Task: estimate the r²SCAN result for Pb2Fe(CN)6 (P-3).
Answer: net spin moment 0.00 μ_B/atom

Task: estimate the PBEsol result for LaPtGe (I41md).
Answer: intrinsic resistivity at 300 K 134.0 μΩ·cm

Q: What does r2SCAN+U+rVV10 give for Mn2ThSi4O12 (P4/nbm, No. 125)?
A: The highest magnetic moment on any atom is 4.25 Bohr magnetons, the volume magnetization μ0M is 0.00 T and the energy advantage of parallel spin alignment over the best alternative arrangement is -2 meV per magnetic atom.

Task: estimate the r²SCAN result for ZrCuB (Pmmm).
Answer: bulk elastic modulus 174 GPa

Task: estimate the HSE06 result for Na5Sm2NbO8 (C2/m) (remark: 4f moments left out).
Answer: net spin moment 0.00 μ_B/atom

Task: estimate the r²SCAN result for Be2MoSi2N5 (P3m1, No. 156).
Answer: ΔEf -0.97 eV/atom

Q: What does r²SCAN give for Mg2CoH5 (I4mm)?
A: The D_calc is 2.92 g/cm^3, the E_hull (compound itself excluded from the hull) is 12 meV/atom and the crystal binding energy relative to isolated atoms is 2.77 eV/atom.
Experimentally, Mg2CoH5 (P4/nmm) has a density of 2.882 g/cm³.

Q: What does r²SCAN give for Ra2MgTeO6 (P6_3mc, No. 186)?
A: The ΔEf is -2.42 eV/atom.

Q: What does r²SCAN give for NbCoBe4 (P-6m2, No. 187)?
A: The V/N is 10.1 A^3/atom.

Q: What does r2SCAN+U give for CoF3 (cobalt trifluoride) (P4_2/mnm, No. 136)?
A: The energy advantage of parallel spin alignment over the best alternative arrangement is -83 meV per magnetic atom.

Q: What does r²SCAN give for CsSrF3 (P4/mbm)?
A: The ΔEf is -3.67 eV/atom.

Q: What does r²SCAN give for MnAuIn (F-43m, No. 216)?
A: The highest magnetic moment on any atom is 4.25 Bohr magnetons, the volume magnetization μ0M is 0.75 T, the modulus of the electron spin polarization P(EF) is 36 % and the energy advantage of parallel spin alignment over the best alternative arrangement is 42 meV per magnetic atom.

Task: estimate the HSEsol result for TlI-type silver chloride.
Answer: ΔEf -0.54 eV/atom
As measured, AgCl (Fm-3m) has a formation enthalpy of -127 kJ/mol (298.15 K).

Q: What does PBEsol+DMFT at 600 K with a fixed double counting give for YFe2B2 (I4/mmm) (double counting: fixed, kelvin: 600)?
A: The magnetic-ion PDOS normalized to the total DOS at the poorer DMFT gap edge (0 when the gap is absent or determined by a wide band) is 0.0 %.

Q: What does a Pourbaix diagram (r2SCAN, with tabulated energies of ions and oxides) give for TlNbO3 (thallium niobate) (Fd-3m, No. 227)?
A: The peak proportion of atoms other than oxygen and hydrogen passing into solution or the gas phase in the −0.7 to 0.7 V window at pH 1 is 50 %, the volume of oxygen-bearing solid products relative to the original volume at the maximum Pourbaix decomposition energy (pH 1, −0.7 to 0.7 V) is 0.0 and the maximum Pourbaix decomposition energy at pH 1 from −0.7 to 0.7 V is 0.40 eV/atom.

Q: What does r2SCAN+rVV10 give for Cs2NaCuCl6 (Fm-3m, No. 225)?
A: The ΔEf is -1.66 eV/atom.

Q: What does PBEsol give for Hf2ReMn (Fm-3m, No. 225)?
A: The D_calc is 15.19 g/cm^3 and the DOS at the Fermi level is 1.01 per eV per atom.

Q: What does r2SCAN+rVV10 give for InC3Te (P-6m2)?
A: The net spin moment is 0.00 μ_B/atom.

Q: What does r²SCAN give for Tl3TaS4 (I-43m, No. 217)?
A: The D_calc is 6.59 g/cm^3, the E_hull (compound itself excluded from the hull) is -54 meV/atom and the crystal binding energy relative to isolated atoms is 4.07 eV/atom.

Q: What does GW (G0W0@HSE06) give for NaSnN (P63mc) (start: HSE06)?
A: The calculated band gap is 2.17 eV.

Task: estimate the r2SCAN+rVV10 result for GdBi3O6 (P2_1/m, No. 11).
Answer: V/N 16.5 A^3/atom

Task: estimate the PBE force theorem result for LuFeCo (Imma, No. 74) (transition: Curie).
Answer: Weiss constant θ from force-theorem Jij 1095 K, magnon bandwidth from the magnetic force theorem 589 meV and coefficient D of the long-wavelength magnon dispersion ħω ≈ Dq² from the force theorem 620 meV Å²

Task: estimate the r²SCAN result for BeBO2F (Pna2_1, No. 33).
Answer: ΔEf -2.91 eV/atom

Q: What does HSE06 give for cubic perovskite CsHgF3 (Pm-3m)?
A: The net spin moment is 0.00 μ_B/atom.

Task: estimate the PBE result for elpasolite Rb2NaScF6.
Answer: V/N 16.7 A^3/atom

Q: What does PBE give for Bi2Si3O9 (R3, No. 146)?
A: The V/N is 18.3 A^3/atom.

Q: What does r2SCAN+rVV10 give for Cs2C12(C2O4) (P-1, No. 2)?
A: The V/N is 15.0 A^3/atom.

Q: What does PBE give for ScAg4 (I4/m, No. 87)?
A: The net spin moment is 0.00 μ_B/atom.

Task: estimate the r2SCAN+U result for Ga2AlCrO6 (Cmc2_1, No. 36).
Answer: D_calc 5.27 g/cm^3 and E_hull (compound itself excluded from the hull) 50 meV/atom

Task: estimate the r²SCAN result for SrCaTiO4 (P4/nmm).
Answer: D_calc 4.38 g/cm^3, E_hull (compound itself excluded from the hull) 43 meV/atom and crystal binding energy relative to isolated atoms 6.19 eV/atom

Q: What does r²SCAN give for MnFeO2(OH)2 (Fdd2, No. 43)?
A: The highest magnetic moment on any atom is 3.78 Bohr magnetons, the volume magnetization μ0M is 0.00 T and the energy advantage of parallel spin alignment over the best alternative arrangement is -152.7 meV per magnetic atom.

Task: estimate the r2SCAN+U result for Co2TeO6 (P2_12_12, No. 18) (without spin polarization).
Answer: ΔEf -1.10 eV/atom